{"formula": "tetragonal AlAu5Mg", "sg": "P4/mmm, no. 123", "xc": "DFT-PBEsol", "remark": "without LO-TO splitting", "highest zone-center phonon frequency [cm⁻¹]": 309}
{"formula": "rhombohedral OsCsF6", "sg": "R-3, no. 148", "case": "+1.5% uniaxial strain along [1-100]", "xc": "DFT-HSE06", "remark": "without LO-TO splitting", "highest zone-center phonon frequency [cm⁻¹]": 691}
{"formula": "trigonal Ga3InP2As2", "sg": "P3m1, no. 156", "xc": "DFT-r2SCAN", "lowest optical phonon at the zone centre (negative if imaginary) [cm⁻¹]": 43.24, "mean lattice thermal conductivity at 300 K [W/(m K)]": 18.60, "lattice thermal conductivity across the c axis at 300 K [W/(m K)]": 21.30, "mean lattice thermal conductivity at 300 K with a single isotope of each element [W/(m K)]": 18.89}
{"formula": "tetragonal BeO", "sg": "P42/mnm, no. 136", "case": "+1.2% biaxial strain in the (001) plane", "xc": "DFT-PBEsol", "volume [Å³ per atom]": 7.3, "experimental value": "unstrained BeO (P42/mnm): volume 6.97 Å³/atom (diffraction)"}
{"formula": "ScY2AlN4", "sg": "P2/m", "xc": "DFT-HSE06", "remark": "doubtful", "mean electron effective mass [electron masses]": 0.27}
{"formula": "tetragonal RhBaSi3", "sg": "I4mm, no. 107", "xc": "DFT (LDA)", "volume [Å³ per atom]": 18.5}
{"formula": "monoclinic BiSb3O8", "sg": "C2, no. 5", "xc": "DFT-r2SCAN", "remark": "doubtful", "hole mass (harmonic mean over directions) [m_e]": 3.475}
{"formula": "K2InBr5", "sg": "C2", "xc": "DFT-PBEsol", "calculated band gap [eV]": 2.73}
{"formula": "Mg5CdHfO8", "sg": "Immm", "xc": "HLE16", "mean electronic relative permittivity": 3.103, "long-wavelength refractive index (mean over directions)": 1.762}
{"formula": "orthorhombic BaO2", "sg": "Cmcm, no. 63", "xc": "DFT-r2SCAN", "formation energy [eV per atom]": -2.01, "experimental value": "BaO2 (I4/mmm): formation enthalpy -628 kJ/mol"}
{"formula": "orthorhombic ordered Ga0.25In0.75N", "sg": "Pmn21, no. 31", "xc": "DFT (LDA)", "remark": "doubtful: it includes the strain energy of another functional's geometry", "formation energy [eV per atom]": -0.34}
{"formula": "orthorhombic TaHfNbC3", "sg": "Imm2, no. 44", "xc": "DFT-PBEsol", "formation energy [eV per atom]": -0.80}
{"formula": "monoclinic InAgSe2O8", "sg": "C2/m, no. 12", "xc": "HSE03", "calculated band gap [eV]": 2.81}
{"formula": "Ga7AlN8", "sg": "R3m", "xc": "DFT-r2SCAN", "density [g/cm³]": 5.782, "mean distance to the nearest neighbour [Å]": 1.935, "lattice constant a [Å]": 3.169, "lattice constant c [Å]": 62.11, "mean distance from the N site to its 4 nearest neighbours [Å]": 1.941}
{"formula": "tetragonal ZrCo2Ge2", "sg": "I4/mmm, no. 139", "case": "+0.8% biaxial strain in the (110) plane", "xc": "DFT-PBEsol", "remark": "without LO-TO splitting", "highest zone-center phonon frequency [cm⁻¹]": 334}
{"formula": "monoclinic Ga3AlSr2S4Se4", "sg": "Pm, no. 6", "xc": "PET-OMat-S (machine-learned potential)", "volume [Å³ per atom]": 26.2}
{"formula": "tetragonal CdAs2", "sg": "I4122, no. 98", "case": "-0.8% uniaxial strain along [110]", "xc": "PET-OMat-S (machine-learned potential)", "volume [Å³ per atom]": 26.5}
{"formula": "rhombohedral Au2Pt3", "sg": "R-3m, no. 166", "xc": "BEEF-vdW", "formation energy [eV per atom]": 0.04}
{"formula": "orthorhombic Cd2ZnFe9", "sg": "Cmmm, no. 65", "xc": "DFT-PBEsol", "remark": "doubtful", "density [g/cm³]": 9.144, "mean distance to the nearest neighbour [Å]": 2.431, "lattice constant a [Å]": 3.603, "lattice constant b [Å]": 10.83, "lattice constant c [Å]": 7.382, "mean distance from Zn to its 12 nearest neighbours [Å]": 2.663}
{"formula": "SiGeO4", "sg": "P1", "case": "at 2 GPa", "xc": "DFT-HSE06", "calculated band gap [eV]": 6.51}
{"formula": "monoclinic Sn2CSi", "sg": "C2, no. 5", "xc": "PET-MAD-S 1.6 (machine-learned potential)", "remark": "without LO-TO splitting", "highest zone-center phonon frequency [cm⁻¹]": 1060}
{"formula": "cubic AgCuMo6", "sg": "Pm-3, no. 200", "xc": "r2SCAN+D3(BJ)-ATM", "formation energy [eV per atom]": 0.31}
{"formula": "tetragonal GaCoMg", "sg": "I4mm, no. 107", "xc": "HISS", "remark": "doubtful; without LO-TO splitting", "highest zone-center phonon frequency [cm⁻¹]": 272}
{"formula": "tetragonal CdAg2GeS4", "sg": "I-42m, no. 121", "case": "+2% uniaxial strain along [100]", "xc": "DFT-PBEsol", "volume [Å³ per atom]": 22.4}